DFT results

rev-vdW-DF2 predicts that α-SnS in Pnma has a longest S–X distance (X = first-shell neighbor) of 2.695 Å.
DFT (PBE) predicts that rhombohedral SrSm in R-3m, #166 has a crystal density of 4.196 g/cm³, an average distance from each atom to its closest neighbor of 4.025 Å, a lattice parameter along the a axis of 4.025 Å, a unit cell dimension c of 20.14 Å and a mean distance d_avg of the 12 nearest atoms from the Sr site of 4.054 Å.
r2SCAN+SOC predicts that cubic TaZn2 in Fd-3m, #227 (-1% uniaxial deformation along [111]) has a DOS at the Fermi level of 0.383 states/eV per atom, an elastic strain energy of 1.208 meV per atom and a uniaxial stress (tension positive) of -2.702 GPa.
Stillinger-Weber (force field) predicts that orthorhombic Cd2HgTe3 in C222, #21 ((001) biaxial strain, ε = +1%) has an atomic volume of 34.2 A^3/atom.
MS2 predicts that V2AlC MAX phase in P63/mmc, #194 has a ΔEf of -0.51 eV/atom. In experiments on it, the formation enthalpy is -188 kJ/mol (give or take 0.037, at 298 K, from a reaction's equilibrium temperature).
SevenNet-l3i5 (machine-learned potential) gives monoclinic Y4PO4Cl in C2/m, #12 a min. optical phonon freq. at Γ (imag. as negative) of 36.74 cm⁻¹.
DFT (PBE) gives trigonal NbMoCN in P3m1, #156 ((0001) biaxial strain, ε = -1.2%) a lattice parameter along the a axis of 2.898 Å, a unit cell dimension c of 5.818 Å, a crystal density of 8.430 g/cm³, an average distance from each atom to its closest neighbor of 2.197 Å, a shortest bond length from Mo to its first coordination sphere of 2.172 Å and a longest Mo–X distance (X = first-shell neighbor) of 2.220 Å.
DFT (PBEsol) gives B2 CoGa a ΔEf of -0.34 eV/atom. In experiments on it, the formation enthalpy is -71 kJ/mol (B2).